First-principles data

crystal & space group & case & method & remark & result & measured \\
\hline
PdHf$_{2}$ & I4/mmm, No. 139 & - & PBEsol & - & cell volume per atom 18.8 Å³ per atom & volume = 19.48 Å³/atom (diffraction) \\
ordered CdTe$_{0.75}$Se$_{0.25}$ & P-43m, No. 215 & - & PBE0 & - & calculated electronic band gap 1.87 eV & - \\
InGaAlAs3 & Imm2 & (100) surface, 8.2 Å film & PBEsol & - & specific surface energy 0.66 J m-2 & - \\
wurtzite gallium monoarsenide & P6$_{3}$mc, No. 186 & (10-10) face, t$_{film}$ = 3.5 Å & PBE & - & ionization potential 5.20 eV & GaAs (F-43m): ionisation energy = 5.56 eV \\
AlCrO$_{2}$Cl$_{2}$ & Pmm2, No. 25 & - & HSE06 & - & calculated electronic band gap 3.61 eV & - \\
PbBi2Te4 & R3m & - & HSE06 & doubtful: the gap is so narrow that the bands may be crossed or inverted & calculated electronic band gap 0.10 eV & PbBi2Te4 (R-3m): band gap = 0.23 eV (an indirect gap, at 17 K, by angle-resolved photoemission, on a single crystal) \\
In4GaAs5 & Imm2 & - & PET-MAD-S 1.6+D3(BJ) (machine-learned potential) & - & Hill shear modulus 27.60 GPa; isotropic Young's modulus in the Voigt–Reuss–Hill (VRH) scheme 71.52 GPa; ν$_{VRH}$ 0.296; hardness (Vickers, empirical estimate) 4.167 GPa; polycrystalline longitudinal sound velocity 4.125 km/s; polycrystalline shear wave velocity 2.221 km/s & - \\
GaBP$_{2}$ & R3m, No. 160 & (11-20) face, t$_{film}$ = 5.3 Å & PBEsol & - & specific surface energy 0.92 J m-2 & - \\
GeAs & I4mm & (100) surface, 5.6 Å film & r2SCAN & doubtful: it includes the strain energy of another functional's geometry & specific surface energy 0.64 J m-2 & - \\
ilmenite-type magnesium metagermanate & - & (11-20) face, t$_{film}$ = 4.9 Å & MACE-MPA-0 (machine-learned potential) & - & specific surface energy 1.15 J m-2 & - \\
distorted 1T-niobium(IV) telluride & - & (0 1 0) face, t$_{film}$ = 3.6 Å & r2SCAN & doubtful: it includes the strain energy of another functional's geometry & specific surface energy 0.40 J m-2 & - \\
CaPbTi2O6 & P4mm & - & PBEsol & doubtful & cell parameter along the c axis 8.174 Å & - \\
Ga$_{2}$AlLa$_{3}$O$_{9}$ & P-3m1, No. 164 & - & PBE & - & formation energy -2.85 eV/atom & - \\
Ba$_{3}$B$_{6}$Sn$_{2}$O$_{16}$ & P-1, No. 2 & - & MACE-MPA-0 (machine-learned potential) & - & compression modulus 68 GPa & - \\
ordered CdSe$_{0.5}$Te$_{0.5}$ & P-4m2, No. 115 & P dopant on a Te site, 1/8 substitution & optB88-vdW & - & calculated maximum bandgap in the neighbourhood of the Fermi energy 0.514 eV; calculated E$_{gap}$ (HOMO-LUMO) 0.000 eV & - \\
θ-Al2O3 & C2/m & (001) surface, 21.9 Å film & r2SCAN+D4 & doubtful: it includes the strain energy of another functional's geometry & specific surface energy 1.90 J m-2 & Al2O3 (phase not stated): mean surface energy = 0.905 J/m² (polycrystal) \\
chalcopyrite zinc silicon diarsenide & I-42d, No. 122 & neutral As-on-Zn antisite defect, 32-atom host supercell, chemical potentials taken from the elemental phases & PBE & doubtful: it includes the strain energy of another functional's geometry & E$_{form}$ 2.72 eV & - \\
Pb3SSeTe & P3m1 & (11-20) facet, d_slab = 8.9 Å & r2SCAN & doubtful: it includes the strain energy of another functional's geometry & specific surface energy 0.29 J m-2 & - \\
ordered Ga$_{0.5}$Al$_{0.5}$P & P3m1, No. 156 & (11-20) face, t$_{film}$ = 5.8 Å & optB88-vdW & - & ionization potential 5.78 eV & - \\
ordered In$_{0.6}$Ga$_{0.4}$P$_{0.6}$As$_{0.4}$ & R3m, No. 160 & (11-20) face, t$_{film}$ = 4.1 Å & PBEsol & - & average nearest-neighbor distance ⟨d$_{NN}$⟩ 2.408 Å; slab thickness between the outermost nuclei 2.933 Å; shortest interatomic distance 2.287 Å & - \\
monoclinic zirconium(IV) oxide & - & (0 1 0) face, t$_{film}$ = 10.4 Å & LDA & - & ionization potential 3.83 eV & - \\
AlGa$_{2}$P$_{2}$Sb & P3m1, No. 156 & (11-20) face, t$_{film}$ = 4.1 Å & PBEsol & doubtful: it includes the strain energy of another functional's geometry & specific surface energy 0.56 J m-2 & - \\
Ti$_{2}$FeS$_{2}$Se$_{2}$ & C2/m, No. 12 & - & PET-OMat-S (machine-learned potential) & without LO-TO splitting & top zone-centre optical mode 342 1/cm & - \\
anti-CdI2-type Ti2O & P-3m1 & (10-10) surface, 12.9 Å film & PBEsol+U & - & work function 3.76 eV & - \\